Simulation summary

[r2SCAN+rVV10] Ca3SbO(210) surface [#221]: work function = 3.05 eV
[r2SCAN] Tl4S3 [Pnma]: volume = 29.6 A^3/atom; vs measured: Tl4S3 (P21/c): volume = 27.92 Å³/atom (diffraction)
[HSE06] Sc2GdRb3O6 [#193]: calculated smallest direct gap = 4.96 eV, calculated band gap with SOC = 4.93 eV
[r2SCAN] NbAgKCsS4 [#15]: energy separation between the highest and second-highest valence bands at the VBM k-point = 0.11 eV, smallest energy separation to the next band among states near the valence band maximum = 0.00 eV, magnitude of the exchange splitting of the valence band edge = 0.00 eV
[r2SCAN] Ga4Na3KTe8 [#4]: net magnetic moment μ = 0.00 μ_B/atom
[r2SCAN+rVV10] PaAcC2(01-18) surface [#166] (remark: perhaps lowered by a distortion): surface formation energy = 1.16 J m-2
[r2SCAN+rVV10] Cd2Ti [#12]: volume = 19.5 A^3/atom
[r2SCAN+rVV10] PbBi2Te7 [P-3m1]: volume = 34.6 A^3/atom
[PBEsol] TaNi2Si(11-22) surface [#194], NSP calculation: surface formation energy = 2.88 J m-2
[r2SCAN] Bi2CaO4 [#15]: calculated electronic band gap = 3.03 eV
[r2SCAN+U] NiSrO3 [#166]: modulus of rigidity = 56 GPa, Young's modulus (Y) = 145 GPa
[rev-vdW-DF2] Cu2Te3 [#12]: net magnetic moment μ = 0.00 μ_B/atom
[an estimate of Ce³⁺'s light (PBEsol ΔSCF and a learned potential's force constants, scaled to measurement)] YLuCs2Si2S8 [#5]: predicted energy of the 5d–4f luminescence of Ce³⁺ = 2.57 eV
[r2SCAN] CdAg3O4(211) surface [#218]: surface formation energy = 0.73 J m-2
[r2SCAN] IrPb2O4 [#55]: E_form = -1.08 eV per atom
[r2SCAN] ScMoGa6 [Cmmm]: volume = 15.8 A^3/atom
[r2SCAN+rVV10] Bi2Mg5Se2(112) surface [#122] (remark: may be polar): surface formation energy = 0.63 J m-2
[HSE06] Sr5Bi3O [I4/mcm]: calculated electronic band gap = 0.13 eV
[PBEsol against the same structure] UNi2P2 [I4/mmm], compare: structure: PBEsol total energy minus that of the lower structure in the attempt's report = 20 meV/atom
[RPBE] Sn2GaSb(001) surface [#122] (remark: on the Sn side of (001), C next to Sn, O to Ga and Sn): Ea(CO2(g) dissociative adsorption, RPBE) = 1.28 eV, final-state energy EFS for CO2 dissociation (adjacent fragments, RPBE) = 0.96 eV, CO2 dissociation TS energy (RPBE) = 1.27 eV
[HSEsol] GaVO4 [Cmcm]: E_form = -2.26 eV per atom
[r2SCAN] HfTa2Co2CuInSn2 [P3m1], (01-12) surface, no spin (remark: may be polar): surface formation energy = 2.23 J m-2
[r2SCAN] TiMn2N3 [#139]: E_form = -1.02 eV per atom
[r2SCANh] RuHfIn14La16O48 [#2]: calculated electronic band gap = 2.10 eV